| Formula | Space group | Case | Method | Remark | Result | experiment |
|---|---|---|---|---|---|---|
| Be2Zn3Se3TeS | Cm | - | PBEsol | without LO-TO splitting | highest zone-center phonon frequency 536 cm⁻¹ | - |
| Cd6Te5Se | P31m | - | PBEsol | - | calculated band gap 0.6 eV | - |
| Mg8Cu2AlZn | P422 | -0.5% uniaxial strain along [001] | r²SCAN | - | mean transverse strain 0.112 % | - |
| Mg3In | P63/mmc | - | PET-OMAD-S (machine-learned potential) | - | volume 22 Å³ per atom | - |
| AlZr3 | Pmm2 | - | r²SCAN | - | volume 21 Å³ per atom | AlZr3 (Pm-3m): volume = 21.18 Å³/atom (diffraction) |
| Sc3Ga2N5 | R-3m | - | optB88-vdW | - | calculated band gap 1.0 eV | - |
| NaPt2Se3 | R-3m | - | LDA | - | volume 22 Å³ per atom | - |
| N | Cmcm | -1.5% uniaxial deformation along [010] | HSE06+D3 | doubtful: two programs disagree under rev-vdW-DF2 | lattice constant a 4.694 Å; lattice constant b 6.072 Å | - |